## Ge3HfO8 [Immm, #71]
PW91 results
theoretical minimum direct band gap: 1.680 eV

## InAl2N3 [P-3m1, #164]
GW (G₀W₀@PBE) results
theoretical minimum direct band gap: 2.747 eV

## SnGeSi4N8 [Pm, #6], (001) in-plane biaxial strain of +1.5%
PBE results
theoretical minimum direct band gap: 2.683 eV

## ScZnInO4 [R3m], +3% biaxial strain in the (0001) plane
LDA+U results
theoretical minimum direct band gap: 1.747 eV

## cubic CaHfO3, under 6 GPa
HSE06@PBE results
theoretical minimum direct band gap: 5.863 eV

## PbZnSSe [R3m, #160], with the lattice vectors of PbCdSSe
PBEsol0 results
theoretical minimum direct band gap: 2.643 eV

## HfZrGe2O8 [I-4], -0.8% biaxial strain in the (001) plane
PBE results
theoretical minimum direct band gap: 4.090 eV

## LaLuO3 [P3m1, #156]
rSCAN results
theoretical minimum direct band gap: 4.864 eV
lab value: LaLuO3 (Pnma): optical gap 5.6 eV (at an unstated temperature, on a single crystal)

## ordered Ge0.625Si0.375 [Cm, #8]
PBEsol results
theoretical minimum direct band gap: 0.215 eV

## La2ScAlO6 [Fm-3m, #225]
LDA (VWN) results
theoretical minimum direct band gap: 3.155 eV

## NaLi2H3 [P-3m1, #164]
HSE06 results
theoretical minimum direct band gap: 4.880 eV

## LiAgO [F-43m, #216]
HSE06 results
theoretical minimum direct band gap: 0.175 eV

## ordered AlP0.75Sb0.25 [Cm, #8], with the lattice vectors of Ga4P3Sb
PBEsol results
theoretical minimum direct band gap: 0.613 eV

## ZrSnS2Se2, sheet, +1.5% biaxial strain in its plane
HSE06 results
theoretical minimum direct band gap: 1.058 eV

## cubic SrZrO3
HSE06@PBE results
theoretical minimum direct band gap: 5.553 eV

## ordered Si0.5Ge0.5 [P-6m2, #187], -1% [11-20] uniaxial strain
PBE results
theoretical minimum direct band gap: 0.522 eV